Simulation summary

CuCl (Fm-3m) by PBEsol+D3(BJ) -> atomic volume 15 Å³/atom [lab value: CuCl (P63mc): volume = 21.25 Å³/atom (diffraction)]
CdB2HfO6 (R-3, no. 148) by PBEsol -> atomic volume 11 Å³/atom
B2NSb (P-6m2) by rev-vdW-DF2 -> atomic volume 15 Å³/atom
LaFe3Ni2Ga (P63/mmc, no. 194) by PBE -> atomic volume 15 Å³/atom
Sr2SbNbO6 (I4/m, no. 87) by MACE-MPA-0 (machine-learned potential) -> atomic volume 15 Å³/atom
Sr2ZnN2 (I4/mmm, no. 139), biaxially strained by -1% in the (100) plane by PET-OMAD-S+D3(BJ) (machine-learned potential) -> atomic volume 18 Å³/atom [lab value: unstrained Sr2ZnN2 (I4/mmm): volume = 19.24 Å³/atom (diffraction)]
ZrSe2 (P42/nmc, no. 137) by PBE -> atomic volume 24 Å³/atom
Al4PN3 (P-43m) by revPBE+D3(BJ) -> atomic volume 12 Å³/atom
Rb2PdC2 (P-3m1, no. 164) by rSCAN -> atomic volume 26 Å³/atom [lab value: volume = 26.30 Å³/atom (diffraction)]
ScNi6C2Te2 (Pm, no. 6), biaxially strained by +2.4% in the (100) plane by PBEsol -> atomic volume 15 Å³/atom
AgCu2Cl3 (I-4m2, no. 119) by PBEsol -> atomic volume 21 Å³/atom
HfTiNb2O8 (C222, no. 21) by PBEsol -> atomic volume 13 Å³/atom
TaP (P-6m2, no. 187) by PBEsol -> atomic volume 15 Å³/atom
La2FeAlO6 (R-3, no. 148), biaxially strained by +0.5% in the (0001) plane by PBEsol -> atomic volume 11 Å³/atom
HfSi2N4 (Pm, no. 6), -3% [010] uniaxial strain by GFN1-xTB (tight binding) -> atomic volume 12 Å³/atom
Ti4Al2CO (P-3m1, no. 164) by MACE-MPA-0 (machine-learned potential) -> atomic volume 13 Å³/atom